| compound | space group | case | observed | method | remark | result |
|---|---|---|---|---|---|---|
| Cd2Si2AsN3 | C2 | - | - | PBEsol | doubtful: the gap is so narrow that the bands may be inverted | m$_e$* 0.15 m0 |
| SrAs$_3$ | No. 12 | - | - | PET-MAD-S 1.6 (machine-learned potential) | - | V/N 25.5 Å³/atom |
| Hg$_4$S$_3$Te | No. 160 | same cell size and shape as Cd$_4$S$_3$Te | - | PBEsol | - | lowest q = 0 optical phonon frequency ν$_{opt}$ (minus sign if imaginary) 12.23 1/cm |
| C$_4$BiSbO$_6$ | No. 8 | - | - | G0W0+BSE | - | binding energy E$_b$ of the lowest-energy direct exciton 1.441 eV; BSE refractive index at 589 nm 2.068 |
| CaVNiAs$_2$ | No. 119 | - | - | MACE-MPA-0 (machine-learned potential) | - | bulk modulus B$_0$ 58 GPa |
| Ti$_2$NbCuAl$_4$ | No. 47 | - | - | TM | doubtful: it includes the strain energy of another functional's geometry | ΔE$_f$ -0.38 eV/atom |
| CS$_2$ | No. 205 | - | CS2 (Cmce): highest zone-centre phonon = 1530 cm⁻¹ (ATR infrared) | MACE-MPA-0+D3(BJ) (machine-learned potential) | without LO-TO splitting | top zone-centre optical mode 1528 1/cm |
| Nb$_4$CP$_2$N | No. 164 | - | - | PBEsol | - | resistivity ρ at 300 K 38.3 micro-ohm cm |
| Ba2CdTe2F2 | P-4m2 | - | - | HSE06 | - | ΔE$_f$ -2.49 eV/atom |
| Zn$_2$SeTe | No. 156 | under 0.5 GPa | - | HSE06 | - | unit-cell edge length a 4.174 Å; unit cell dimension c 20.54 Å; crystallographic density D$_x$ 5.424 g/cm3; average nearest-neighbour interatomic distance 2.529 Å; minimum first-shell distance around Zn 2.463 Å; largest Zn–ligand distance in the first coordination shell 2.657 Å |
| Ni$_2$Ge$_2$STe$_3$ | No. 160 | - | - | PBEsol | - | V/N 20.9 Å³/atom |
| wurtzite ZnO | - | biaxially strained by -3% in the (10$\bar{1}$0) plane | ZnO (P63mc): highest zone-centre phonon = 552 cm⁻¹ (the silent B1 mode, at 10 K, by inelastic neutron scattering, on a single crystal) | r2SCAN | without LO-TO splitting | top zone-centre optical mode 551 1/cm |
| ZrGeO$_4$ | No. 31 | - | - | r2SCAN | - | computed minimum vertical band gap 2.660 eV |
| GdSnN | No. 129 | - | - | MACE-MPA-0 (machine-learned potential) | - | lowest q = 0 optical phonon frequency ν$_{opt}$ (minus sign if imaginary) 11.12 1/cm |
| BaScLiSSe$_2$ | No. 63 | biaxially strained by -1% in the (100) plane | - | r2SCAN | - | strain-induced change in total energy 1.633 meV/atom; mean biaxial stress (tension positive) -1.126 GPa |
| RhScAl$_2$S$_6$ | No. 148 | - | - | WC | - | ΔE$_f$ -1.11 eV/atom |